Computed values

## gamma-HMnO$_{2}$
MACE-MPA-0 (machine-learned potential) results
average volume per atom: 9 Å^3/atom
measured: volume = 8.45 Å³/atom (diffraction)